{"compound": "Ba2PbTi3O9", "space_group": "P-3m1", "method": "DFT-PBEsol", "compression modulus [GPa]": 184}
{"compound": "Ni4CuAl3", "space_group": "P4/mmm", "method": "PET-OMat-S (machine-learned potential)", "compression modulus [GPa]": 164}
{"compound": "ThPtPb", "space_group": "P-62m", "method": "PET-OMat-S (machine-learned potential)", "compression modulus [GPa]": 107}
{"compound": "Li2AgGe", "space_group": "Fm-3m", "method": "PET-OMAD-S (machine-learned potential)", "compression modulus [GPa]": 52}
{"compound": "CuIr", "space_group": "P-6m2", "method": "DFT-PBEsol", "compression modulus [GPa]": 266}
{"compound": "LuRh2As2", "space_group": "P4/nmm", "method": "MACE-MPA-0 (machine-learned potential)", "remark": "doubtful: it relaxed to a cell whose proportions differ from the given one's by over 8%", "compression modulus [GPa]": 122}
{"compound": "LuNbO4 (lutetium niobate)", "space_group": "Cmmm", "method": "DFT-PBE", "compression modulus [GPa]": 176}
{"compound": "YTi3N4", "space_group": "Pm-3m", "method": "DFT-PBE", "compression modulus [GPa]": 230}
{"compound": "Mn2PtNi9", "space_group": "P4/mmm", "method": "PET-OMat-S (machine-learned potential)", "compression modulus [GPa]": 183}
{"compound": "rock salt lanthanum monotelluride", "method": "PET-OMAD-S (machine-learned potential)", "compression modulus [GPa]": 78, "measured": "bulk modulus = 55 GPa"}
{"compound": "TlPbBr3", "space_group": "Pm-3m", "method": "revPBE+D3(BJ)", "compression modulus [GPa]": 23}
{"compound": "Sr6SnPbO2", "space_group": "Fm-3m", "method": "SevenNet-0 (machine-learned potential)", "compression modulus [GPa]": 43}
{"compound": "SbAgF4", "space_group": "R-3m", "method": "SevenNet-0 (machine-learned potential)", "compression modulus [GPa]": 64}
{"compound": "PbGe3", "space_group": "P3m1", "method": "PET-OMat-S (machine-learned potential)", "compression modulus [GPa]": 44}
{"compound": "hcp aluminum", "system": "hexagonal close-packed starting structure", "method": "EAM (force field)", "compression modulus [GPa]": 66, "measured": "Al (Fm-3m): bulk modulus = 70 GPa (approximate)"}
{"compound": "AlScO3", "space_group": "P3m1", "method": "MACE-MPA-0 (machine-learned potential)", "compression modulus [GPa]": 87, "measured": "AlScO3 (orthorhombic perovskite, Pnma): bulk modulus = 218 GPa (298 K)"}
{"compound": "diamond cubic tin", "method": "SCAN", "compression modulus [GPa]": 42, "measured": "bulk modulus = 42.6 GPa (α (diamond cubic))"}
{"compound": "KMnAs", "space_group": "P4/nmm", "method": "DFT-PBEsol", "compression modulus [GPa]": 23}
{"compound": "FeCo2PtNi4", "space_group": "P4mm", "method": "MACE-MPA-0 (machine-learned potential)", "compression modulus [GPa]": 205}
{"compound": "MgZn5O6", "space_group": "R3", "method": "SevenNet-0 (machine-learned potential)", "compression modulus [GPa]": 131}
{"compound": "GaIn2Sb2As", "space_group": "P3m1", "method": "MACE-MPA-0 (machine-learned potential)", "compression modulus [GPa]": 44}
{"compound": "Ba3P", "space_group": "P6_3/mcm", "method": "MACE-MPA-0 (machine-learned potential)", "compression modulus [GPa]": 7}
{"compound": "Pd3Cd4", "space_group": "C2/m", "method": "PET-OMat-S (machine-learned potential)", "compression modulus [GPa]": 31}
{"compound": "CuAu-ordered Ga2PAs", "method": "DFT-PBE", "compression modulus [GPa]": 69}
{"compound": "Ta2NbN3", "space_group": "P-6m2", "method": "PET-OMat-S (machine-learned potential)", "compression modulus [GPa]": 317}
{"compound": "CoNi2Mn", "space_group": "P2/m", "method": "SevenNet-l3i5 (machine-learned potential)", "compression modulus [GPa]": 150}
{"compound": "ZrSnSi2O8", "space_group": "Immm", "method": "SevenNet-0 (machine-learned potential)", "compression modulus [GPa]": 230}
{"compound": "GaAlNSb", "space_group": "R3m", "method": "MACE-MPA-0 (machine-learned potential)", "remark": "doubtful: it relaxed to a cell whose proportions differ from the given one's by over 8%", "compression modulus [GPa]": 63}
{"compound": "Ta3W2C5", "space_group": "R-3m", "method": "PET-OMat-S (machine-learned potential)", "compression modulus [GPa]": 331}
{"compound": "CdZnW2O8", "space_group": "P2", "method": "CHGNet 0.3.0 (machine-learned potential)", "compression modulus [GPa]": 110}
{"compound": "Cu6ZnBi", "space_group": "Pmm2", "method": "PET-OMat-S (machine-learned potential)", "remark": "doubtful: it relaxed to a cell whose proportions differ from the given one's by over 8%", "compression modulus [GPa]": 92}
{"compound": "Ta2WCo9", "space_group": "R3m", "method": "EAM (force field)", "compression modulus [GPa]": 212}